formula, space group, case, method, remark, maximum zone-center phonon frequency (no LO-TO splitting) [1/cm], experiment
HfMoGe, Pnma, "biaxial ε∥ = +1%, (010) plane", PBEsol, without LO-TO splitting, 306, -
ordered CdS0.4Se0.4Te0.2, R3m, -, PBEsol, without LO-TO splitting, 240, -
KSr2SbO, P4/mmm, -, PBEsol, without LO-TO splitting, 345, -
Pb3Hg5S6Se2, P3m1, in the unit cell of Cd3Hg5S6Se2, PET-OMat-S (machine-learned potential), without LO-TO splitting, 286, -
InScZnO4, R3m, -, SevenNet-0 (machine-learned potential), without LO-TO splitting, 585, -
Co2FeAl, Fm-3m, +0.75% uniaxial strain along [111], SevenNet-0 (machine-learned potential), without LO-TO splitting, 313, -
NbRh3, Pm-3m, "biaxial ε∥ = -2%, (111) plane", HISS, without LO-TO splitting, 282, -
H2HgF4, C2/m, at 3 GPa, HSE06+D3, doubtful: two programs disagree under rVV10; without LO-TO splitting, 2175, -
LiRuF6, R-3, -, PBEsol, without LO-TO splitting, 654, -
Cd2GeSiBi4, I-4, at 3 GPa, LDA, without LO-TO splitting, 318, -
InAl3N3Sb, Pm, -, r2SCAN, without LO-TO splitting, 760, -
Ti2Ni, I4/mmm, -1.2% biaxial strain in the (001) plane, HSE06, without LO-TO splitting, 329, -
ZnMoO4 (zinc molybdate), I4_1/a, at p = 8 GPa, HSE06, without LO-TO splitting, 917, "ZnMoO4 (P2/c) at ambient pressure: highest zone-centre phonon = 878 cm⁻¹ (powder, FT-Raman)"
Al4As3Bi, P-43m, -, HSE06, without LO-TO splitting, 388, -
TaRuNiAl, F-43m, -, HSE06, without LO-TO splitting, 295, -
MgSnTe2, R-3m, -, MACE-MPA-0 (machine-learned potential), without LO-TO splitting, 188, -
Ga4AlP2As3, R3m, -, GFN1-xTB (tight binding), without LO-TO splitting, 360, -
Sc2LaNi, P4mm, -, PET-OMat-S (machine-learned potential), without LO-TO splitting, 195, -
Sr2NbO4, I4/mmm, in the unit cell of Ba2NbO4, HSE06, without LO-TO splitting, 519, -
Mg2Cu3S4Te, R3m, -, PBEsol, without LO-TO splitting, 402, -
AuInTe2, I-42d, -, r2SCAN, without LO-TO splitting, 164, -
ordered MgHf0.5Zr1.5In3, I4mm, at p = 1.5 GPa, PBEsol, without LO-TO splitting, 236, -
Lu2Sn2O7 (lutetium stannate), C2/m, -, r2SCAN+D3(BJ)-ATM, without LO-TO splitting, 912, -
ZrSe, P4/nmm, -, PET-OMat-S (machine-learned potential), without LO-TO splitting, 200, -
HfSn2, Cmcm, "-2.25% equibiaxial strain in (001), other strain components zero", r2SCAN, without LO-TO splitting, 192, -
ordered Sc0.25In0.25Al0.5N, P-4m2, "biaxial ε∥ = +1.2%, (100) plane", PBEsol, without LO-TO splitting, 725, -
Na2CuAsS4, I-42m, on the lattice of Na2CuSbS4, r2SCAN, without LO-TO splitting, 357, -
NaPtO6I, P312, -, r2SCAN, without LO-TO splitting, 674, -
ordered Ga0.25Al0.75P0.25As0.75, Cm, "biaxial ε∥ = -1.5%, (010) plane", r2SCAN+D3(BJ), without LO-TO splitting, 440, -
Na3AgO2, Ibam, -, r2SCAN, without LO-TO splitting, 484, -
Zr2PdSb3, P-4m2, -, HSE06, without LO-TO splitting, 197, -
Mn2FeAl, P4/mmm, in the unit cell of Mn2FeGa, HSE06, doubtful: it relaxed to a cell whose proportions differ from the given one's by over 8%; without LO-TO splitting, 299, -